Calculated properties

Within N12, intermetallic ScTaPt₄Ga₂ (P6̄m2) (on the lattice of ScTaNi4Ga2) is found to have a density of states within about 0.2 eV of the Fermi level of 0.386 states/eV per atom.
V2MoTiN4 (P-6m2) was studied in DFT-PBEsol, where its density of states within about 0.2 eV of the Fermi level equals 0.560 states/eV per atom, its shear modulus (Hill average) equals 219.6 GPa, its Young's modulus (Hill average) equals 541.1 GPa, its elastic constant C11 equals 575.4 GPa, its elastic constant C12 equals 197.4 GPa and its elastic constant C13 equals 183.9 GPa.
Within DFT-PBEsol, ErSH (P6̄m2) is found to have a density of states within about 0.2 eV of the Fermi level of 1.349 states/eV per atom, a mean Fermi velocity of 0.480 10⁵ m/s, a spin polarisation near the Fermi level of -93.52 % and a largest spin moment on one atom of 2.785 μB.
ScPdCu3Ni (R3m) was studied in DFT-r2SCAN, where its density of states within about 0.2 eV of the Fermi level equals 0.401 states/eV per atom.
SrY4Se5 (R-3m) was studied in MVS, where its density of states within about 0.2 eV of the Fermi level equals 0.369 states/eV per atom.
intermetallic TaNi₇ (P6̄m2) was studied in DFT-r2SCAN, where its density of states within about 0.2 eV of the Fermi level equals 1.374 states/eV per atom, its shear modulus (Hill average) equals 85.36 GPa, its Young's modulus (Hill average) equals 228.2 GPa, its elastic constant C11 equals 358.6 GPa, its elastic constant C12 equals 186.6 GPa and its elastic constant C13 equals 148.9 GPa.
intermetallic Ca₂Rh₃Zn (R3̄m) (+2% uniaxial strain along [0001], other dimensions held) was studied in DFT-PBEsol, where its density of states within about 0.2 eV of the Fermi level equals 0.966 states/eV per atom, its energy relative to the unstrained cell equals 3.940 meV/atom and its uniaxial stress, positive in tension equals 3.689 GPa.
intermetallic CaLa₂CoBi (Imma) (+1% biaxial strain in the (001) plane, other dimensions held) was studied in DFT-PBEsol, where its density of states within about 0.2 eV of the Fermi level equals 0.703 states/eV per atom, its energy relative to the unstrained cell equals 2.106 meV/atom and its mean in-plane stress, positive in tension equals 1.169 GPa.
Within r²SCAN-L, Pt2Cu3Ga2 (R3m) (+1.5% uniaxial strain along [0001]) is found to have a density of states within about 0.2 eV of the Fermi level of 0.401 states/eV per atom.
Cu2Sb-type AlMnGe (P4/nmm) (-1.5% biaxial strain in the (001) plane) was studied in DFT-PBEsol, where its density of states within about 0.2 eV of the Fermi level equals 0.534 states/eV per atom, its spin polarisation near the Fermi level equals -34.42 %, its largest spin moment on one atom equals 1.862 μB, its energy relative to the unstrained cell equals 5.528 meV/atom and its mean in-plane stress, positive in tension equals -4.250 GPa. Measurements on unstrained AlMnGe (P4/nmm) find an ordered moment of 1.4 μB (powder, for Mn, neutron diffraction).
B19 TiAu (Pmma) was studied in DFT (LDA), where its density of states within about 0.2 eV of the Fermi level equals 1.286 states/eV per atom, its mean Fermi velocity equals 2.449 10⁵ m/s, its spin polarisation near the Fermi level equals 2.41 % and its largest spin moment on one atom equals 0.240 μB. Measurements on it find an ordered moment of 0.15 μB (orthorhombic Pmma, for Ti, neutron diffraction).
Within LDA (VWN), the hafnium vanadium sulfide Hf₂VS₆ (R3̄) (at 2 GPa) (remark: doubtful) is found to have a density of states within about 0.2 eV of the Fermi level of 0.500 states/eV per atom.
Within MS-PBEl, intermetallic LaPt₄CuGa₂ (C2/m) (+1.5% biaxial strain in the (001) plane) is found to have a density of states within about 0.2 eV of the Fermi level of 0.440 states/eV per atom.
Within DFT (LDA), MoMn2Al5 (I4/mmm) is found to have a density of states within about 0.2 eV of the Fermi level of 0.637 states/eV per atom, a spin polarisation near the Fermi level of -4.90 % and a largest spin moment on one atom of 2.119 μB.
Within DFT-r2SCAN, CoBaO₂H (P4/mmm) is found to have a density of states within about 0.2 eV of the Fermi level of 0.505 states/eV per atom, a spin polarisation near the Fermi level of -59.60 % and a largest spin moment on one atom of 2.300 μB.
the cadmium lead phosphide CdPbP₂ (P4̄m2) was studied in DFT-r2SCAN, where its density of states within about 0.2 eV of the Fermi level equals 0.071 states/eV per atom.
intermetallic Zr₅IrGa₂ (I4/mmm) was studied in DFT-PBEsol, where its density of states within about 0.2 eV of the Fermi level equals 0.729 states/eV per atom, its shear modulus (Hill average) equals 47.35 GPa, its Young's modulus (Hill average) equals 126.7 GPa, its elastic constant C11 equals 206.1 GPa, its elastic constant C12 equals 97.64 GPa and its elastic constant C13 equals 105.7 GPa.
NiIr5 (Cmmm) (-1% biaxial strain in the (001) plane) was studied in DFT-r2SCAN, where its density of states within about 0.2 eV of the Fermi level equals 1.252 states/eV per atom, its energy relative to the unstrained cell equals 4.881 meV/atom and its mean in-plane stress, positive in tension equals -5.651 GPa.
Within DFT (LDA), intermetallic Fe₆GaTl (P4/mmm) (+1.5% biaxial strain in the (001) plane) is found to have a density of states within about 0.2 eV of the Fermi level of 0.569 states/eV per atom, a spin polarisation near the Fermi level of -21.97 %, a largest spin moment on one atom of 2.446 μB, a magnetocrystalline anisotropy (positive for an easy axis) of 0.031 meV/atom, a magnetocrystalline anisotropy per volume (positive for an easy axis) of 0.405 MJ/m³ and an orbital moment of the most magnetic element of 0.071 μB.
Within rVV10, the vanadium selenide V₅Se₂ (I4/mmm) (+4.5% shear strain between [100] and [001]) is found to have a density of states within about 0.2 eV of the Fermi level of 1.000 states/eV per atom, an energy relative to the unstrained cell of 0.982 meV/atom and a shear stress of 0.495 GPa.
Within DFT-r2SCAN, the yttrium manganese aluminum silicide Y₃MnAl₃Si₂ (P6̄2m) is found to have a density of states within about 0.2 eV of the Fermi level of 0.433 states/eV per atom, a spin polarisation near the Fermi level of -12.51 % and a largest spin moment on one atom of 3.083 μB.
Within vdW-DF, intermetallic V₅CuOs₄ (P4/mmm) (on the lattice of V5CuFe4) is found to have a density of states within about 0.2 eV of the Fermi level of 1.157 states/eV per atom.
Within DFT-r2SCAN, AgCu2Cl4 (P-42m) (at 2 GPa) (remark: doubtful: the average over energy may be far from the value at the Fermi level itself, and can even change the other way) is found to have a density of states within about 0.2 eV of the Fermi level of 1.017 states/eV per atom.
intermetallic Ni₅Li₂Sn (I4/mmm) was studied in DFT-PBEsol, where its density of states within about 0.2 eV of the Fermi level equals 0.574 states/eV per atom, its shear modulus (Hill average) equals 37.62 GPa, its Young's modulus (Hill average) equals 101.9 GPa, its elastic constant C11 equals 212.2 GPa, its elastic constant C12 equals 16.89 GPa and its elastic constant C13 equals 118.2 GPa.
Within DFT-HSE06, intermetallic Co₂NiCu (P2₁/m) is found to have a density of states within about 0.2 eV of the Fermi level of 0.312 states/eV per atom, a spin polarisation near the Fermi level of -34.90 % and a largest spin moment on one atom of 2.247 μB.
intermetallic UCo₄Sn (F4̄3m) (+0.5% uniaxial strain along [111]) was studied in DFT-HSE06, where its density of states within about 0.2 eV of the Fermi level equals 0.533 states/eV per atom, its energy relative to the unstrained cell equals 0.244 meV/atom and its uniaxial stress, positive in tension equals 1.162 GPa.
InPd6Te (P4/mmm) was studied in DFT-PBEsol, where its density of states within about 0.2 eV of the Fermi level equals 0.537 states/eV per atom.
Within DFT-PBEsol, CdGa2 (I4/mmm) (on the lattice of InGa2) is found to have a density of states within about 0.2 eV of the Fermi level of 0.399 states/eV per atom, a mean Fermi velocity of 11.69 10⁵ m/s, an elastic constant C11 of 33.72 GPa, an elastic constant C12 of 40.98 GPa, an elastic constant C13 of 44.98 GPa and an elastic constant C33 of 45.15 GPa.
Within DFT-r2SCAN, the yttrium zirconium phosphide Y₂ZrP₃ (P3̄m1) is found to have a density of states within about 0.2 eV of the Fermi level of 0.266 states/eV per atom.
Within r²SCAN+D3(BJ), NbHf₂S₅Te (Cm) is found to have a density of states within about 0.2 eV of the Fermi level of 0.372 states/eV per atom.
Within AM05, Hf5Os4Co (P4/mmm) (-1.5% biaxial strain in the (001) plane) (remark: doubtful) is found to have a density of states within about 0.2 eV of the Fermi level of 0.460 states/eV per atom.
Within DFT-PBEsol, intermetallic CaCoNi₂Ga₄ (R3̄m) (-0.75% biaxial strain in the (10-10) plane) (remark: doubtful: the average over energy may be far from the value at the Fermi level itself, and can even change the other way) is found to have a density of states within about 0.2 eV of the Fermi level of 0.547 states/eV per atom.